Calculated properties

crystal & space group & case & lab value & method & remark & result \\
\hline
Hg3Ge & R-3m & - & - & r2SCAN+rVV10 & - & net spin moment 0.00 μB per atom \\
TlBrO$_{3}$ & R3m & - & - & r2SCAN & - & r2SCAN-calculated ε$_{inf}$ 3.64 \\
Ca$_{4}$Bi$_{2}$Te$_{3}$Br$_{2}$ & P-3m1 & - & - & HSE06 with spin-orbit coupling & - & HSE06+SOC band gap 0.35 eV; topological energy gap from the HSE06 hybrid functional 0.35 eV \\
Li2PO2N & Cmc21 & - & - & r2SCAN & - & maximum thickness-mode coupling k_t² for longitudinal bulk acoustic waves 4.9 %; largest d$_{33}$ over all crystal orientations 5.0 pC/N; e$_{33}$,max 0.90 C m⁻²; maximum e$_{31}$,f 0.61 C m⁻²; largest g$_{33}$ over all crystal orientations 67.0 mV m/N; max. harvester FoM e$_{31}$,f²/ε 5.2 GPa \\
RbHgBr & P4/nmm & - & - & HSE06 & - & computed electronic band gap 4.25 eV \\
RbKCdSiS$_{4}$ & I-4 & - & - & r2SCAN & - & ΔE vs. competing phases 28 meV per atom \\
Si$_{2}$O$_{3}$F$_{2}$ & Cc & - & - & r2SCAN+rVV10 & - & computed E$_{g}$^dir 6.80 eV \\
ordered AgBr$_{0.25}$Cl$_{0.75}$ & Pm-3m & - & - & HSE06 & - & computed E$_{g}$^dir 4.29 eV; density ρ 5.64 g/cm^3; ΔE vs. competing phases 27 meV per atom \\
TlSbO$_{3}$ & R-3 & - & - & HSE06 & - & computed electronic band gap 3.20 eV \\
LiScHf$_{2}$N$_{4}$ & I-4m2 & - & - & r2SCAN, Reuss's bound at 300 K & - & bulk modulus in the Reuss approximation at T = 300 K from the r2SCAN meta-GGA 204 GPa \\
PrPdCd$_{4}$ & Cmmm & - & - & r2SCAN & - & average volume per atom 22.5 Å³/atom \\
Ge$_{2}$Sb$_{2}$Se$_{3}$S$_{2}$ & Cm & - & - & optB86b-vdW & - & density ρ 5.30 g/cm^3; ΔE vs. competing phases 22 meV per atom \\
NaScF$_{4}$ & I4$_{1}$/a & - & - & r2SCAN & - & density ρ 3.38 g/cm^3; cohesion energy 5.25 eV/atom \\
SrCu$_{2}$(BO$_{3}$)$_{2}$ & I-42m & - & density = 4.1 g/cm³ (tetragonal) & r2SCAN & - & density ρ 4.08 g/cm^3; ΔE vs. competing phases 35 meV per atom; cohesion energy 5.65 eV/atom \\
As$_{2}$O$_{3}$Te$_{2}$Cl$_{8}$ & I-4 & - & - & r2SCAN+rVV10 & - & ΔE vs. competing phases 39 meV per atom \\
MoTeBr & P-1 & - & - & a calculation of effective masses (r2SCAN on HSE06+D3's structure, without spin-orbit coupling) & - & lowest hole effective mass in any crystal direction 0.91 m₀; maximum eigenvalue of the hole effective-mass tensor 5.40 m₀; vertical energy spacing from the valence band edge to the next band below 0.44 eV; smallest vertical gap to the next band up among states near the conduction band edge 0.16 eV; closest approach in energy of the top valence band to the next lower band around the VBM 0.17 eV \\
Mn2AlB4 & Immm & - & - & r2SCAN & - & largest atomic magnetic moment 2.35 μ_B; volume magnetization μ$_{0M}$ 0.00 T; absolute DOS spin polarization at E$_{F}$ 0.0 %; energetic preference for ferromagnetism over the lowest-lying alternative ordering -33 meV per magnetic atom \\
Sr$_{6}$MgH$_{12}$Br$_{2}$ & P-3 & - & - & r2SCAN & - & net spin moment 0.00 μB per atom \\
Ca$_{3}$Y$_{5}$As$_{4}$ & P-3m1 & without spin polarization & - & r2SCAN & - & density ρ 3.82 g/cm^3; cohesion energy 4.35 eV/atom; DOS at the Fermi level 0.583 per eV per atom \\
Cu$_{3}$NbSe$_{4}$ & I-42m & - & - & DD-r2SCANH with spin-orbit coupling & - & E$_{g}$^dir − E$_{g}$ (DD-r2SCANH) 0.21 eV \\
LiSbTe$_{2}$ & R-3m & temperature: 300, carriers: holes, doping: 19 & - & r2SCAN & - & hole deformation potential Ξ$_{h}$ 2.2 eV; high-frequency dielectric constant used as input to AMSET 17.2 \\
RaCaRh2H6 & Fm-3m & - & - & r2SCAN & - & average volume per atom 11.3 Å³/atom \\
LiTeF5 & C2 & - & - & r2SCAN & - & density ρ 3.68 g/cm^3; cohesion energy 3.69 eV/atom \\
ordered Sn$_{0.5}$Ge$_{0.5}$F$_{2}$ & P2/c & - & - & optB86b-vdW & - & computed electronic band gap 3.62 eV \\
Tl2CdSnSe4 & I-42m & - & band gap = 1.39 eV (optical) & HSE06 & - & computed E$_{g}$^dir 1.11 eV \\
NaVSb2 & P-6m2 & - & - & r2SCAN+rVV10 & - & largest atomic magnetic moment 1.31 μ_B; volume magnetization μ$_{0M}$ 0.03 T; absolute DOS spin polarization at E$_{F}$ 5 %; energetic preference for ferromagnetism over the lowest-lying alternative ordering -37 meV per magnetic atom \\
Lu2AgCuTe4 & P2/m & - & - & r2SCAN+rVV10 & - & static relative permittivity 15.7 \\
Ba$_{5}$Ga$_{5}$Sn & P-6m2 & - & - & r2SCAN & - & density ρ 5.55 g/cm^3; ΔE vs. competing phases 10 meV per atom; cohesion energy 3.12 eV/atom; DOS at the Fermi level 0.45 per eV per atom \\
Li$_{19}$Nb$_{3}$Rh$_{2}$Te$_{5}$ & P4mm & wavelength: 633, thickness: 10 & - & r2SCAN, for the best-conducting or the mean polarisation & above a zero of ε1 at 2.08 eV that is too damped to count & lowest plasmon resonance energy (max-conductivity or avg. polarization) 12.33 eV \\
Tl2SnCl6 & Fm-3m & - & - & r2SCAN+rVV10 & - & net spin moment 0.00 μB per atom \\
layered perovskite Li$_{2}$SrTa$_{2}$O$_{7}$ & I4/mmm & - & - & HSE06 & - & E$_{f}$ -2.90 eV/atom \\
K$_{2}$ThO$_{3}$ & C2/c & - & - & r2SCAN & - & net spin moment 0.00 μB per atom \\